First-principles data

Task: estimate the LC-ωPBE result for Cs2Cd3Te4 in Ibam (on the r2SCAN+rVV10 structure).
Answer: calculated minimum direct band gap 6.87 eV
Experimentally, it has a band gap of 2.45 eV (single crystal, direct, undoped).

Q: What does PBE0 give for δ-CsSnI₃?
A: The calculated minimum direct band gap is 3.47 eV.

Q: What does an optimally tuned hybrid with spin-orbit coupling give for chalcopyrite CuAlS₂ in I-42d (on the r2SCAN structure)?
A: The calculated minimum direct band gap is 3.53 eV.
In experiments on it, the band gap is 3.5 eV (chalcopyrite, 298 K).

Q: What does DD-RSH-CAM with spin-orbit coupling give for La2ZrS5 in Pnma (on the r2SCAN structure)?
A: The calculated minimum direct band gap is 1.94 eV.

Q: What does PBEsol-1/2 give for orthorhombic Pb₄V₂O₄(Se₂O₅)(SeO₃)₄ in Fdd2 (on the r2SCAN structure)?
A: The calculated minimum direct band gap is 2.69 eV.

Task: estimate the DD-r²SCANH with spin-orbit coupling result for chalcostibite CuSbS₂ in Pnma (on the r2SCAN+rVV10 structure).
Answer: calculated minimum direct band gap 1.48 eV
Experiment gives it a smallest direct gap of 1.6 eV (300 K, optical absorption).

Task: estimate the r²SCANh result for monoclinic Ag₂MoI₄O₁₄ in C2/c.
Answer: calculated minimum direct band gap 3.17 eV

Task: estimate the mBJ result for tetragonal Pb₄Ga₄GeS₁₂ in P-42₁c (on the r2SCAN structure).
Answer: calculated minimum direct band gap 3.14 eV
In experiments on it, the band gap is 2.35 eV (optical spectrum).

Q: What does B3LYP give for cotunnite (PbCl₂) in Pnma (on the r2SCAN+rVV10 structure)?
A: The calculated minimum direct band gap is 5.36 eV.
In experiments on it, the band gap is 4.86 eV (orthorhombic, 5 K, from n=1 and n=2 excitons, assumed hydrogenic, exciton series).

Task: estimate the revPBE+D3 result for β-alumina (NaAl₁₁O₁₇).
Answer: calculated minimum direct band gap 4.72 eV
Measurements on it find a band gap of 6.0 eV (β-alumina).

Q: What does r²SCAN0 give for TlGaTe2 in I4/mcm?
A: The calculated minimum direct band gap is 1.86 eV.

Task: estimate the B3LYP result for beta-AgI.
Answer: calculated minimum direct band gap 2.77 eV
In the lab, it shows a band gap of 2.8 eV.